Crystal & Space group & System & Functional & Remark & V/N [Å^3/atom] & experiment \\
\hline
TiIrCoGe & I$\bar{4}$m2 & - & PBEsol & - & 13.1 & - \\
CsSnSb & R3m & - & LDA & - & 38.6 & - \\
VFe$_{4}$AlSi$_{2}$ & R$\bar{3}$m & -0.75% biaxial strain parallel to (10$\bar{1}$0) & HSE06 & - & 10.4 & - \\
RhCuTe4 & P2/m & +1.6% uniaxial strain along [100] & r2SCAN+D3(BJ) & - & 25.0 & - \\
Au$_{2}$AgZn & P4/mmm & at 8 GPa & HISS & - & 15.7 & - \\
SrMg$_{2}$Sb$_{2}$ & I4/mmm & - & r²SCAN & - & 29.5 & SrMg2Sb2 (P-3m1): volume 29.96 Å³/atom (diffraction) \\
SrCuO$_{2}$ & Cmcm & - & optB88-vdW & - & 14.8 & - \\
ordered LiIn$_{0.5}$Al$_{0.5}$Se$_{0.5}$S$_{1.5}$ & P1 & - & vdW-DF2 & - & 23.7 & - \\
Sn$_{4}$O$_{5}$ & I4/m & - & PBEsol & - & 15.9 & - \\
cuprous oxide & Fm$\bar{3}$m & - & rigid-ion Morse (force field) & - & 7.3 & Cu2O (Pn-3m): volume 12.96 Å³/atom (diffraction) \\
Pd$_{3}$Ir$_{3}$GeSi$_{2}$ & P$\bar{6}$ & - & SevenNet-0 (machine-learned potential) & - & 14.7 & - \\
AuAg$_{4}$ & I4/m & - & LDA & - & 16.2 & - \\
BaPdZn$_{2}$ & R$\bar{3}$m & - & PET-OMAD-S (machine-learned potential) & - & 23.4 & - \\
WCu5 & Cmmm & - & r2SCAN+SOC & - & 12.3 & - \\
Au$_{2}$ZnGe & Fm$\bar{3}$m & - & MACE-MPA-0 (machine-learned potential) & - & 17.7 & - \\
CaC$_{4}$S$_{4}$ & I4$_{1}$/amd & - & SevenNet-0+D3(BJ) (machine-learned potential) & - & 21.9 & - \\
ScZrTi2Sb2 & I4mm & - & r²SCAN & - & 20.7 & - \\
Ta$_{4}$VN$_{5}$ & P$\bar{6}$m2 & - & LDA & - & 10.1 & - \\
CuPt-ordered InAs$_{0.5}$Sb$_{0.5}$ & - & - & LDA & - & 30.4 & - \\
Cu$_{10}$InSn & C2/m & -0.8% biaxial strain parallel to (010) & PBEsol & - & 12.8 & - \\
Ca$_{2}$Ga$_{3}$ & Immm & - & SOGGA & - & 22.3 & - \\
VInBiF$_{6}$ & P3 & - & r²SCAN & doubtful: two programs disagree under PBEsol & 16.3 & - \\
AgZnIn & F-43m & - & SCAN & - & 20.5 & - \\
Ga2AsSb & P3m1 & -1.2% uniaxial strain along [11-20] & PBEsol & - & 25.4 & - \\